Simulation summary

[DFT-PBEsol] antifluorite rubidium sulphide, under 4 GPa: lattice parameter a = 7.276 angstrom, mass per unit volume = 3.500 g/cc, average nearest-neighbor distance ⟨d_NN⟩ = 3.151 angstrom, shortest Rb–neighbor distance in the first coordination shell = 3.151 angstrom, first-shell Rb bond distance (max.) = 3.151 angstrom, relative change in volume ΔV/V_0 = -14.48 %; vs measured: Rb2S (Fm-3m) at ambient pressure: a = 7.65 Å; Rb2S (cubic, Fm-3m) at ambient pressure: density 2.91 g/cm³ (298 K)
[DFT (LDA)] MgHgZnTe3 (space group P3m1, #156): electron band mass = 0.05 m_e
[HSE06@PBE] LiF (space group Fm-3m), +2% uniaxial strain along [001]: calculated minimum direct band gap = 11.30 eV; vs measured: unstrained LiF (rock salt, Fm-3m): band gap 13.7 eV (mostly low-temperature values)
[DFT-PBEsol] Al4AsBi3 (space group P-4m2, #115): ΔE_f = 0.01 eV atom⁻¹
[PET-OMat-S (machine-learned potential)] HfNiGe (space group F-43m), -3.6% biaxial strain in the (001) plane: strain energy = 41.23 meV per atom, mean biaxial stress (tension positive) = -11.47 GPa
[DFT-PBE] fcc copper: cell volume per atom = 12.0 Å^3/atom; vs measured: volume 11.81 Å³/atom (diffraction)
[rSCAN] zinc(II) oxide (ZnO) (space group F-43m, #216), ε_biax = +3% in the (111) plane, all other strains zero: calculated minimum direct band gap = 1.012 eV; vs measured: unstrained ZnO (zinc blende, F-43m): band gap 3.27 eV
[PBEsol on HSE06 bands with spin–orbit coupling] antiperovskite Sr3NSb (space group Pm-3m, #221), biaxial ε_∥ = +0.8%, (111) plane: isotropic average of the electron mobility at T = 300 K = 133.5 cm²/Vs, average electron mobility μ_e parallel to the strain plane at 300 K = 133.5 cm²/Vs, electron mobility μ_e normal to the strain plane at 300 K = 133.5 cm²/Vs, directionally averaged hole mobility at 300 K = 140.8 cm²/Vs, ⟨μ_h⟩ in the strained plane (300 K) = 133.2 cm²/Vs, hole mobility μ_⊥ at 300 K (perpendicular to the strain plane) = 156.1 cm²/Vs
[DFT (LDA)] germania (GeO2) (space group I41/amd, #141) (remark: without LO-TO splitting): highest optical phonon frequency at Γ = 824 cm^-1; vs measured: GeO2 (rutile-type, P42/mnm): highest zone-centre phonon 873 cm⁻¹ (300 K, micro-Raman spectroscopy)
[DFT-PBEsol] shandite-type Ni3Sn2S2 (space group R-3m), at 2.5 GPa: lattice parameter a = 5.364 angstrom, lattice parameter c = 12.97 angstrom, mass per unit volume = 7.364 g/cc, average nearest-neighbor distance ⟨d_NN⟩ = 2.306 angstrom, shortest Ni–neighbor distance in the first coordination shell = 2.160 angstrom, first-shell Ni bond distance (max.) = 2.160 angstrom; vs measured: Ni3Sn2S2 (R-3m) at ambient pressure: a = 5.471, c = 13.209 Å (powder neutron diffraction at room temperature); Ni3Sn2S2 (rhombohedral, R-3m) at ambient pressure: density 6.97 g/cm³ (calculated from X-ray cell)
[PET-OMat-S (machine-learned potential)] T2-MgAl2C2 (space group P-3m1, #164): cell volume per atom = 11.5 Å^3/atom; vs measured: volume 11.49 Å³/atom (298 K, diffraction)
[PET-OMAD-S (machine-learned potential)] AgRh3 (space group Pm-3m, #221): v_t (polycrystal) = 2.847 km/s, Debye temperature from elastic constants = 391.7 K
[DFT (LDA)] ordered AlAs0.5Sb0.5 (space group P-4m2, #115), +2.4% uniaxial strain parallel to [001]: strain energy = 2.976 meV per atom, uniaxial tensile stress (negative in compression) = 1.618 GPa
[DFT-PBEsol] ordered Sn0.25Si0.75 (space group P3m1, #156): bulk modulus B_0 = 74 GPa
[GFN1-xTB (tight binding)] diamond (carbon), uniaxial ε_[001] = +1.6%, ε_⊥ = 0: minimum optical phonon frequency ω_min at the Γ point (imaginary modes negative) = 1296 cm^-1
[DFT-r2SCAN] bcc sodium, under 4 GPa: EPC constant λ = 0.103, electron mean free path at 300 K = 61.50 nm; vs measured: Na (Im-3m) at ambient pressure: electron–phonon coupling constant 0.16 (empirical, from tunnelling, Tc and specific heat)